Computed values

Task: estimate the r²SCAN+rVV10 result for Tl3Pt2Pd (Cmmm).
Answer: free-carrier plasma frequency along the direction where it is highest 8.28 eV and plasma frequency spread Δωp (max − min) 5.28 eV

Q: What does r²SCAN+rVV10 give for Pb3O5C (P21/m)?
A: The V/N is 16.8 Å^3/atom.
Experiment gives Pb3O5C (Pnma) a volume of 16.12 Å³/atom (diffraction).

Task: estimate the DFT-r2SCAN result for NiBaNa3Ge (P4/nmm).
Answer: total magnetic moment per atom 0.00 μ_B/atom

Task: estimate the DFT-r2SCAN result for Re2WMg2O12 (P21/c) (remark: without LO-TO splitting).
Answer: highest phonon wavenumber at q = 0 (without LO–TO splitting) 1043 cm-1